Computed values

Within LDA (VWN), Hf6VSb2 [No. 189] (+5.4% [1-100]/[0001] shear strain) is found to have an electronic DOS in a window of about ±0.2 eV centered on the Fermi energy of 0.805 states/eV per atom.
Within GGA-PBEsol, CaMn2P2 [No. 139] (+0.5% isotropic strain within the (001) plane) is found to have an electronic DOS in a window of about ±0.2 eV centered on the Fermi energy of 0.731 states/eV per atom, a spin polarisation of the electronic states near the Fermi level of -39.31 %, a largest local magnetic moment (spin contribution) of 1.026 μB, a magnetocrystalline anisotropy per atom (positive favours an easy axis over an easy plane) of 0.046 meV per atom, a MAE per unit volume (positive for easy-axis anisotropy) of 0.506 MJ/m³ and an atomic orbital magnetic moment (most magnetic element) of 0.010 μB. Experiment gives CaMn2P2 (P-3m1) an ordered moment of 4.2 μB (for Mn, give or take 0.5, at a low temperature, by neutron diffraction, on a single crystal).
CaPt6B2 [No. 191] (at 4.5 GPa) was studied in r²SCAN, where its electronic DOS in a window of about ±0.2 eV centered on the Fermi energy equals 0.280 states/eV per atom.
Within HSE, CoPd4Sn5 [No. 123] is found to have an electronic DOS in a window of about ±0.2 eV centered on the Fermi energy of 0.326 states/eV per atom.